Computed values

| formula | space group | system | functional | remark | result | experiment |
|---|---|---|---|---|---|---|
| Ti4N5 | P-1 | - | r2SCAN | - | formation enthalpy -1.72 eV per atom | - |
| Rb2Al2As2O7 | R-3m | - | r2SCAN | - | density 3.54 g cm⁻³; decomposition energy ΔE_d (compound minus competing phases) 17 meV/atom; crystal binding energy relative to isolated atoms 4.94 eV per atom | - |
| NiPtAl2 | P21 | - | r2SCAN | - | total magnetic moment per atom 0.00 μB/atom | - |
| TbRu2Si2 | I4/mmm | - | r2SCAN | - | formation enthalpy -0.98 eV per atom | - |
| Co2NiGa3 | P-3m1 | - | r2SCAN | - | highest magnetic moment on any atom 0.95 Bohr magnetons; saturation magnetic polarisation J_s 0.31 T; unsigned degree of spin polarisation at E_F 17 %; E(lowest non-FM order) − E(FM) 27.8 meV per magnetic atom | - |
| YZrSb | I4/mmm | - | r2SCAN+rVV10 | the magnetic order is undecided | highest magnetic moment on any atom 0.08 Bohr magnetons; saturation magnetic polarisation J_s 0.05 T; unsigned degree of spin polarisation at E_F 21 %; E(lowest non-FM order) − E(FM) 0.0 meV per magnetic atom | - |
| ScMg2 | P-3m1 | - | r2SCAN | - | density 2.18 g cm⁻³; decomposition energy ΔE_d (compound minus competing phases) 38 meV/atom; crystal binding energy relative to isolated atoms 2.48 eV per atom; DOS(E_F) 0.69 per eV per atom | - |
| CsSrI3 | Cmcm | - | r2SCAN+rVV10 | - | cell volume per atom 46.5 A^3/atom | - |
| Pa2Mo | I4/mcm | (101) surface | r2SCAN+rVV10 | - | γ_surf 1.79 J m-2 | - |
| ZrSiTe | I4/mmm | - | r2SCAN | - | formation enthalpy -0.88 eV per atom | - |
| BaPbTeO6 | P312 | - | r2SCAN+rVV10 | - | cell volume per atom 16.4 A^3/atom | - |
| PtIrCl8 | C222 | no spin | r2SCAN+rVV10 | - | cell volume per atom 23.8 A^3/atom | - |
| LaB6 | Pm-3m | interstitial H | r2SCAN | - | E_bind (single H interstitial) -1.46 eV; ΔV on adding one H atom 3.4 Å³; Δμ_tot of the cell upon incorporation of a single H atom 0.00 Bohr magnetons | - |
| BiCu3S3 | P212121 | - | derived from a search for surface states (r2SCAN+rVV10) | - | semi-local surface gap normalised to the bulk value, E_g,surf/E_g,bulk 100 % | - |
| Pr2Co2I | P63/mmc | - | r2SCAN | - | cell volume per atom 25.7 A^3/atom | - |
| FeCoNi2P2 | P21/m | - | r2SCAN | - | highest magnetic moment on any atom 1.57 Bohr magnetons; saturation magnetic polarisation J_s 0.22 T; unsigned degree of spin polarisation at E_F 65 %; E(lowest non-FM order) − E(FM) 8 meV per magnetic atom | - |
| HfN on 1.8 nm HfO2 and 0.7 nm SiO2, oxygen plane with 1 N | - | - | Our DFT code (LDA) | - | threshold voltage V_th -0.221 V; base-10 logarithm of the gate leakage current density -1.70 A/cm²; channel sheet charge density 14.9 10¹²/cm²; WF_eff 3.98 eV; interfacial work of separation 5.99 J m-2 | - |
| ScSBr | F-43m | (100) surface | the study of adsorption in HSE06 (starting from r2SCAN's structures) | - | ΔE_ads(CO) at the HSE06 level -0.41 eV | - |
| Cd knock-out event in GaAs at −1% lattice strain | - | - | VASP (LDA) | - | displacement threshold T_d 8.49 eV; threshold electron energy for displacement 329 keV; formation energy E_f of the Frenkel pair 3.44 eV; activation energy E_a for return to the lattice site 0.380 eV | - |
| Bi2AuTe5 | R-3m | - | r2SCAN+rVV10 | - | density 8.50 g cm⁻³; decomposition energy ΔE_d (compound minus competing phases) 80 meV/atom; crystal binding energy relative to isolated atoms 2.79 eV per atom; DOS(E_F) 0.55 per eV per atom | - |
| three-coordinated nitrogen with a neighboring niobium atom in a 2 nm HfO2 dielectric with a 1.6 nm SiO2 underlayer | - | - | HSE06 trap levels in a multiphonon trap-assisted tunnelling and Tsu-Esaki device model | - | log10 of the gate leakage J_leak in A cm⁻² -3.82 | - |
| Li-doped Cu2O (10^18.5 cm⁻³) grown at 1100 °C with an anion share of 1 | - | - | HSE06 defect energies with PBEsol corrections | - | acceptor ionization energy E_A 0.145 eV | - |
| LaLuSe2S | P21/m | - | r2SCAN | - | total magnetic moment per atom 0.00 μB/atom | - |
| L21 Ru2FeSn | - | - | r2SCAN | - | formation enthalpy -0.10 eV per atom | - |
| zincite (ZnO) | - | (10-10) face | band alignment in G0W0 (on r2SCAN's bands) | - | G₀W₀ ionisation potential (IP) 7.53 eV; electron affinity χ of the lowest-energy surface from G_0W_0 4.63 eV | ionisation energy 8 eV ((10-10) face), electron affinity 4.6 eV ((10-10) face) |
| LuTi2Si | Cmcm | - | r2SCAN | - | cell volume per atom 18.9 A^3/atom | - |
| Li3ZnGaS4 | Pc | - | r2SCAN | - | cell volume per atom 18.2 A^3/atom | - |
| Os2GaB | Amm2 | - | r2SCAN | - | computed energy band gap 0.00 eV | - |
| YbPt2Pb | Pmma | - | r2SCAN+rVV10 | - | density 14.95 g cm⁻³; decomposition energy ΔE_d (compound minus competing phases) 70 meV/atom; crystal binding energy relative to isolated atoms 5.17 eV per atom; DOS(E_F) 1.31 per eV per atom | - |
| NaTlMg2Cl6 | P-31m | - | HSE06 | - | computed smallest direct gap 5.72 eV | - |
| K3Cu3Se2S | Cmcm | - | r2SCAN+rVV10 | - | cell volume per atom 22.7 A^3/atom | - |
| KTiO2 | R-3m | - | PBE | - | formation enthalpy -2.31 eV per atom | - |